{"compound": "Rb2LiVS4", "space_group": "Fddd, No. 70", "method": "DFT (PBEsol)", "mean atomic volume [Å³ per atom]": 27.0, "measured": "volume = 27.53 Å³/atom (diffraction)"}
{"compound": "K3Ru2OBr10", "space_group": "I4/mmm, No. 139", "method": "DFT (PBEsol)", "mean atomic volume [Å³ per atom]": 29.0}
{"compound": "Sn2S3Se", "space_group": "P3m1", "system": "at 4 GPa", "method": "MACE-MPA-0+D3(BJ) (machine-learned potential)", "mean atomic volume [Å³ per atom]": 21.1}
{"compound": "InAlO3", "space_group": "R3c, No. 161", "system": "+2% uniaxial strain along [1-100]", "method": "DFT (PBEsol)", "mean atomic volume [Å³ per atom]": 10.3}
{"compound": "WMo2ReS8", "space_group": "Pmm2, No. 25", "method": "GFN1-xTB (tight binding)", "remark": "doubtful: it relaxed to a cell whose proportions differ from the given one's by over 8%", "mean atomic volume [Å³ per atom]": 17.5}
{"compound": "HoCo3Si7", "space_group": "R-3c, No. 167", "method": "DFT (PBE)", "mean atomic volume [Å³ per atom]": 13.4}
{"compound": "TaIr2WO8", "space_group": "Cmm2, No. 35", "method": "PET-OMAD-S (machine-learned potential)", "remark": "doubtful: it relaxed to a cell whose proportions differ from the given one's by over 8%", "mean atomic volume [Å³ per atom]": 11.1}
{"compound": "Sr3AsSb", "space_group": "Pm-3m", "system": "at 1.5 GPa", "method": "DFT (PBEsol)", "mean atomic volume [Å³ per atom]": 36.5}
{"compound": "α-quartz SiO2", "space_group": "P3221", "method": "PBE+D3(BJ)", "mean atomic volume [Å³ per atom]": 12.1, "measured": "volume = 12.56 Å³/atom (298 K, diffraction)"}
{"compound": "Sn2Si3", "space_group": "Cm, No. 8", "system": "-1% biaxial strain in the (001) plane", "method": "PET-OMat-S (machine-learned potential)", "mean atomic volume [Å³ per atom]": 25.6}
{"compound": "AlGa2N3", "space_group": "Cc", "system": "-0.5% uniaxial strain along [100]", "method": "DFT (PBEsol)", "mean atomic volume [Å³ per atom]": 11.0}
{"compound": "Hf2ZrTi3H6", "space_group": "Pm", "system": "+1.2% uniaxial strain along [001]", "method": "SevenNet-0 (machine-learned potential)", "mean atomic volume [Å³ per atom]": 11.4}
{"compound": "TaTiSi2", "space_group": "R-3m", "system": "-1% biaxial strain in the (0001) plane", "method": "DFT (PBEsol)", "mean atomic volume [Å³ per atom]": 16.2}
{"compound": "Fe3CoB4", "space_group": "Pm, No. 6", "system": "-2.25% biaxial strain in the (001) plane", "method": "PET-OMat-S (machine-learned potential)", "mean atomic volume [Å³ per atom]": 7.7}
{"compound": "MoSeTe", "space_group": "P63mc, No. 186", "system": "+0.5% biaxial strain in the (0001) plane", "method": "PET-OMat-S+D3(BJ) (machine-learned potential)", "mean atomic volume [Å³ per atom]": 22.0}
{"compound": "Ga8Te3Se3S2", "space_group": "P3m1", "method": "MACE-MPA-0+D3(BJ) (machine-learned potential)", "mean atomic volume [Å³ per atom]": 25.9}